Computed values

Calculations on beta-WO3 (Pbcn, no. 60) (P = 4 GPa) with GGA-PBEsol yield a computed bandgap of 1.51 eV. Experiment gives WO3 (P21/c) at ambient pressure a band gap of 2.8 eV (approximate).
With HSE, we obtain for Pb5MgSe3Te3 (P3m1) a volume of 30.4 Å³ per atom.
Calculations on hexagonal β-CuCNS with GGA-PBEsol yield a volume of 16.6 Å³ per atom. Measurements on CuCNS (Pbca) find a volume of 16.53 Å³/atom (diffraction).
Calculations on Ni10HgAu (C2/m) (+6.75% shear strain between [010] and [100]) with HSE (remark: doubtful: the cell isn't fully relaxed) yield a computed bandgap of 0.00 eV.
Calculations on Y3ScO6 (R-3) (+4.5% uniaxial strain along [0001]) with MACE-MPA-0 (machine-learned potential) yield a strain-induced change in total energy of 11.15 meV atom⁻¹ and a σ_uniaxial (tensile > 0) of 5.694 GPa.
With r²SCAN, we obtain for Li8ZrSnO8 (Amm2) a CBM effective mass of 0.71 m_0.
With r²SCAN, we obtain for monoclinic Cu2In2SiGeSe8 (C2, no. 5) a hole conductivity effective mass (directional harmonic mean) of 0.400 m_0.
Calculations on orthorhombic AgAlTe2 (Amm2, no. 38) with r²SCAN yield a cell length a of 8.912 Å, a unit cell dimension b of 8.848 Å, a c of 12.64 Å, a mass density of 5.197 g/cm3 and an average nearest-neighbour interatomic distance of 2.649 Å.
With DFT-LDA, we obtain for orthorhombic Ti2NbVO8 (Pmmm, no. 47) a magnetization M of 0.13 Bohr magnetons per atom.
Calculations on tetragonal Bi3S3O2 (I4/mmm, no. 139) with DFT-LDA yield a formation energy from the elements of -1.02 eV per atom.
With GLLB-SC, we obtain for rhombohedral Mg5PbSSe5 (R3, no. 146) a computed bandgap of 3.38 eV.
Calculations on rhombohedral CsTaF6 (R-3m, no. 166) (in the RbTaF6 lattice) with r²SCAN yield a median optical excitation energy of 13.11 eV.
With PET-OMat-S (machine-learned potential), we obtain for cubic Mo3Rh (Pm-3n, no. 223) (remark: without LO-TO splitting) a highest phonon wavenumber at q = 0 (without LO–TO splitting) of 259 cm⁻¹.
Calculations on rhombohedral Ir4As4TeS3 (R3, no. 146) with HSE yield a formation energy from the elements of -0.70 eV per atom.
With HSE, we obtain for MgHg2ZnTe4 (P-4m2) a volume of 33.3 Å³ per atom.
Calculations on orthorhombic C2H6S2 (P2_12_12_1, no. 19) with HISS yield a CBM effective mass of 1.46 m_0.
With r²SCAN, we obtain for rhombohedral Pb3Cd2S3Te2 (R3m, no. 160) a volume of 27.0 Å³ per atom.
Calculations on orthorhombic ordered In0.5Ga0.5As (Cmmm, no. 65) (in the InGaSb2 lattice) with GGA-PBEsol yield an average nearest-neighbour interatomic distance of 2.856 Å and a mean first-shell distance at the As site of 3.331 Å.
With HSE, we obtain for scheelite-type BaWO4 (I4_1/a, no. 88) (remark: doubtful) a CBM effective mass of 1.47 m_0.
Calculations on rhombohedral Ta2WB6 (R-3m, no. 166) (+2% axial strain in the [11-20] direction) with PET-OMat-S (machine-learned potential) yield a volume of 9.2 Å³ per atom.
With GGA-PBEsol, we obtain for rhombohedral Fe6C3N2 (R-3m, no. 166) (in the Al6C3N2 lattice) (remark: doubtful) a second-order elastic constant C13 of 46.57 GPa, a second-order elastic constant C33 of 139.6 GPa, a second-order elastic constant C44 of 50.33 GPa, a largest atomic spin magnetic moment of 1.832 Bohr magnetons, a Poisson's ratio from the Hill-averaged bulk and shear moduli of 0.226 and a longitudinal acoustic velocity (polycrystalline average) of 4.633 km/s.
With r²SCAN, we obtain for monoclinic In2F3 (C2/m, no. 12) a strong optical absorption onset E_onset at 10 μm⁻¹ of 2.708 eV, a reflectivity R(λ = 589 nm) of 18.44 %, a refractive index n (λ = 589 nm) of 2.504, an optical extinction coefficient at a wavelength of 589 nm of 0.042, a refractive index n (λ = 193 nm) of 1.117 and an optical extinction coefficient at a wavelength of 193 nm of 0.845.
With HSE, we obtain for GdC2 (C2/c) a lowest optical phonon frequency at Γ (imaginary shown as negative) of 83.62 cm⁻¹.
Calculations on orthorhombic IrRh3Al12 (Imm2, no. 44) with SCAN+rVV10 (remark: doubtful: it includes the strain energy of another functional's geometry) yield a formation energy from the elements of -0.78 eV per atom.